Crystal & Symmetry & Case & Functional & Remark & Result & measured \\
\hline
Al₃Sc₂La(110) surface & #123 & thickness t = 9.8 Å & r2SCAN & - & vacuum work function 3.09 eV & - \\
Ba₂CN₂Br₂(010) surface & #12 & thickness t = 11.5 Å & TASK & - & valence band maximum below the vacuum level 4.62 eV & - \\
Ta2Si & I4/mcm & Ir substituting for Ta, 1 in 16 & r2SCAN & - & unit-cell parameter a 6.143 Å; lattice parameter c 5.034 Å; average of the 15 shortest interatomic distances from the doping site 3.002 Å; change in cell volume per atom -1.095 % & - \\
chalcopyrite copper aluminum diselenide & - & - & PBEsol & - & V/N 21.3 Å³/atom & volume 21.54 Å³/atom (diffraction) \\
Ga₂InAu₄(101̄1) surface & #166 & thickness t = 7.3 Å & HISS & - & vacuum work function 4.62 eV & - \\
GaNi₄Zr₂Sb & #164 & - & PBEsol+DMFT & - & largest long-lived d-shell local moment in the paramagnetic state 0.065 Bohr magnetons; maximum equal-time d-shell moment 1.030 Bohr magnetons & - \\
Fe5Ir & Cmmm & (100) surface, 8.1 Å film & r2SCAN & - & density of states within about 0.2 eV of the Fermi energy 0.664 states/eV per atom; spin polarization near the Fermi level -54.04 %; maximum local spin moment 2.977 Bohr magnetons & - \\
InCs₂Br₂Cl₃ & #42 & - & PET-OMat-S+D3(BJ) (machine-learned potential) & - & polycrystalline shear modulus in the Voigt-Reuss-Hill approximation 3.45 GPa; VRH-averaged elastic modulus E 9.31 GPa; maximum zone-centre phonon frequency ω_max of the modelled cell 298.6 cm⁻¹; mixing enthalpy with respect to I4mm Cs₂InCl₅ and I4mm Cs₂InBr₅ 2.409 meV per atom; Hill-averaged Poisson ratio 0.349; longitudinal wave velocity of the polycrystalline aggregate 2.061 km/s & - \\
Ni₂Pt₃Co & #12 & - & BEEF-vdW & - & density of states within about 0.4 eV of the Fermi energy 1.284 states/eV per atom; spin polarization near the Fermi level -47.58 %; maximum local spin moment 1.952 Bohr magnetons & - \\
Ru4IrNiAl4 & P4mm & - & r2SCAN & - & density of states within about 0.4 eV of the Fermi energy 0.782 states/eV per atom & - \\
GaZr₃N & #63 & point defect C_{N}, site fraction 1/6 & r2SCAN & - & unit-cell parameter a 3.398 Å; unit-cell edge length b 11.44 Å; lattice parameter c 8.885 Å; average of the 6 shortest interatomic distances from the doping site 2.296 Å; change in cell volume per atom 0.626 % & - \\
Sc2CdSe4 & I41/amd & Hf substituting for Sc, 1 in 8 & PBEsol & - & unit-cell parameter a 7.901 Å; lattice parameter c 11.15 Å; average of the 6 shortest interatomic distances from the doping site 2.667 Å; change in cell volume per atom -0.089 % & - \\
Mn3B2O6 & Pnnm & As substituting for O (site 2 of 2), 1 in 24 & DD-r2SCANH & not the ground state; doubtful & computed width of the largest electronic gap close to EF 2.144 eV & - \\
CrNaRb₂F₆(110) surface & #225 & thickness t = 5.9 Å & r2SCAN & - & valence band maximum below the vacuum level 5.16 eV & - \\
Ru5CuAl6 & Immm & neutral N interstitial, 24-atom cell & r2SCAN+rVV10 & - & density of states within about 0.4 eV of the Fermi energy 0.338 states/eV per atom & - \\
Sn₃Au₃CuIn₂(112̄0) surface & #156 & thickness t = 6.9 Å & r2SCAN+SOC & doubtful: it includes the strain energy of another functional's geometry & surface energy γ 0.62 J/m² & - \\